Calculated properties

crystal	symmetry	case	functional	remark	result	lab value
CaTaF7	P21/m	-	hybrid DFT (HSE06)	-	calculated least direct gap 6.28 eV; density 4.01 g/cm³; energy above competing phases 10 meV/atom	-
In2MgSe4	No. 11	-	r²SCAN+rVV10	-	formation energy -0.89 eV per atom	-
CuCaNa2F7	No. 74	-	DFT (r2SCAN)	-	volume 13.3 Å³ per atom	-
RhTi2	No. 139	-	DFT (r2SCAN)	-	bulk modulus 174 GPa	-
LaBiB2O6	No. 7	-	DFT (PBE)	-	calculated least direct gap 3.52 eV	-
BeNi4B	No. 125	-	DFT (r2SCAN)	-	shear modulus 102 GPa; Young's modulus 268 GPa	-
LiMnPO4	Pc	-	r²SCAN+U	-	density 2.94 g/cm³	LiMnPO4 (lithiophilite, Pnma): density = 3.34 g/cm³ (specific gravity)
Ba2GeTcO6	No. 65	-	r²SCAN+rVV10	-	formation energy -2.44 eV per atom	-
TaSCl	No. 160	-	DFT (PBE)	-	formation energy -1.15 eV per atom	-
TiCu3LiS4	No. 215	-	r²SCAN+rVV10	-	formation energy -0.96 eV per atom	-
ZnCo2Mn2	No. 83	-	DFT (r2SCAN)	-	volume 12.3 Å³ per atom	-
Sn3BrCl5	No. 38	-	r²SCAN+rVV10	-	calculated band gap 2.85 eV	-
ZnRa2P2	No. 72	-	r²SCAN+rVV10	-	calculated band gap 0.91 eV	-
TaNi6Al	P4/mmm	-	DFT (r2SCAN)	-	density 10.15 g/cm³; cohesive energy 5.35 eV/atom; states at Fermi level 0.131 per eV per atom	-
Ba4PrBiSe4	I4/mmm	-	DFT (PBE)	4f moments left out	magnetic moment 0.00 μB per atom	-
ScPt2Sn2	P63/mmc	-	DFT (r2SCAN)	-	formation energy -0.84 eV per atom	-
InAuO2	No. 194	-	r²SCAN+rVV10	-	shear modulus 35 GPa; Young's modulus 96 GPa	-
Ba10O	P-4	no spin	DFT (r2SCAN)	-	density 3.34 g/cm³; cohesive energy 2.57 eV/atom; states at Fermi level 1.372 per eV per atom	-
PdCuBa2O4	No. 11	-	r²SCAN+rVV10	-	magnetic moment 0.00 μB per atom	-
Chevrel-phase Mo6GdSe8	-	-	DFT (r2SCAN)	the magnetic order is undecided	magnetic moment 0.00 μB per atom	-
IrPt2B2	P63/mmc	-	DFT (LDA)	-	magnetic moment 0.00 μB per atom	-
Eu3GeS4Br2	No. 157	-	r²SCAN+rVV10	-	density 4.71 g/cm³; energy above competing phases 128 meV/atom; cohesive energy 4.36 eV/atom	-
YNaCs2H6	No. 225	-	DFT (r2SCAN)	-	density 3.22 g/cm³; energy above competing phases 64 meV/atom; cohesive energy 2.44 eV/atom	-
ordered KI0.8Br0.2	No. 71	-	r²SCAN+rVV10	-	formation energy -1.75 eV per atom	-
FeCuLiF6	No. 102	-	DFT (r2SCAN)	-	volume 11.0 Å³ per atom	-
Cu2CeSi2	No. 139	-	DFT (PBE)	-	volume 16.4 Å³ per atom	volume = 16.59 Å³/atom (198 K, diffraction)
IrCs2Br6	No. 225	-	r²SCAN+rVV10	-	density 5.34 g/cm³; energy above competing phases -36 meV/atom; cohesive energy 3.17 eV/atom; states at Fermi level 0.80 per eV per atom	-
orthorhombic PbCl2	-	-	hybrid DFT (HSE06)	-	calculated least direct gap 5.01 eV	band gap = 4.88 eV (orthorhombic, 298 K)
Ni2In-type SrH2	-	-	r²SCANh	-	magnetic moment 0.00 μB per atom	-
BeU2N	No. 63	-	DFT (r2SCAN)	-	calculated band gap 0.00 eV	-
AsI3	No. 62	-	r²SCAN+rVV10	-	density 4.77 g/cm³; energy above competing phases 30 meV/atom; cohesive energy 2.02 eV/atom	AsI3 (R-3): cohesive energy = 1.76 eV per atom (heats of formation); AsI3 (hexagonal, R-3): density = 4.73 g/cm³ (298 K)
La3C4N8I	No. 11	-	r²SCAN+rVV10	-	density 4.18 g/cm³; energy above competing phases 17 meV/atom; cohesive energy 6.21 eV/atom	-